First-principles data

monoclinic barium lead zirconium oxide (BaPbZr₂O₆) [Cm], neutral V_O center (site 3 of 4), 30-atom cell; HSE06; calculated largest energy gap near the Fermi level 2.237 eV; calculated gap between the highest occupied and lowest unoccupied levels 2.212 eV
α-nickel(II) molybdate [C2/m], W_Mo center (site 1 of 2), 1 in 4; HSEsol; calculated largest energy gap near the Fermi level 4.158 eV; calculated gap between the highest occupied and lowest unoccupied levels 4.158 eV; M_tot per cell 8 μB; maximum spin magnetic moment on a single atom 1.739 μB [expt.: undoped NiMoO4 (C2/m): band gap 2.2 eV]
In5Ga2P5As2 [Cm], neutral Ga-on-In antisite (site 3 of 5), 42-atom cell; r²SCAN; calculated largest energy gap near the Fermi level 0.523 eV; calculated gap between the highest occupied and lowest unoccupied levels 0.523 eV
tetragonal Ga₂AlPSb₂ [I4̄m2]; evGW0@r2SCAN; calculated largest energy gap near the Fermi level 1.014 eV; calculated gap between the highest occupied and lowest unoccupied levels 1.014 eV
chalcopyrite silver aluminum ditelluride, Pt_Ag center, 1 in 8; HSE06 (remark: doubtful); calculated largest energy gap near the Fermi level 0.858 eV [expt.: undoped AgAlTe2 (I-42d): band gap 2.27 eV]
orthorhombic Al₃PAsSb [C222₁], neutral Sb_P center, 24-atom cell; HSE06; calculated largest energy gap near the Fermi level 1.550 eV; calculated gap between the highest occupied and lowest unoccupied levels 1.550 eV
triclinic vanadium silver oxide (V₂AgO₆) [P1̄], neutral Vac_Ag center, 36-atom cell; HSE06; calculated largest energy gap near the Fermi level 1.462 eV; calculated gap between the highest occupied and lowest unoccupied levels 0.275 eV; M_tot per cell 1 μB; maximum spin magnetic moment on a single atom 0.301 μB
cubic lithium copper titanium telluride (LiCu₃TiTe₄) [P4̄3m]; vdW-DF3-opt1; calculated largest energy gap near the Fermi level 0.982 eV; calculated gap between the highest occupied and lowest unoccupied levels 0.982 eV [expt.: band gap 1.34 eV (powder, diffuse reflectance)]
triclinic AgBSe₂ [P1], Sb_Se center (site 2 of 4), 1 in 16; evGW@r2SCAN; calculated largest energy gap near the Fermi level 1.127 eV; calculated gap between the highest occupied and lowest unoccupied levels 1.127 eV
wurtzite indium monoarsenide [P6₃mc], Y_In center, 1 in 18; r2SCAN+rVV10; calculated largest energy gap near the Fermi level 0.396 eV; calculated gap between the highest occupied and lowest unoccupied levels 0.396 eV [expt.: InAs (wurtzite, P63mc): band gap 0.44 eV (nanostructure, 300 K, polarized photocurrent spectroscopy)]
trigonal cesium magnesium thallium chloride (CsMgTlCl₆) [P312], S_Cl center, 1 in 18; HSE06; calculated largest energy gap near the Fermi level 2.788 eV; calculated gap between the highest occupied and lowest unoccupied levels 2.122 eV; M_tot per cell 1 μB; maximum spin magnetic moment on a single atom 0.733 μB
orthorhombic Pb₆SSe₃Te₂ [Pmm2]; optB88-vdW; calculated largest energy gap near the Fermi level 0.465 eV; calculated gap between the highest occupied and lowest unoccupied levels 0.465 eV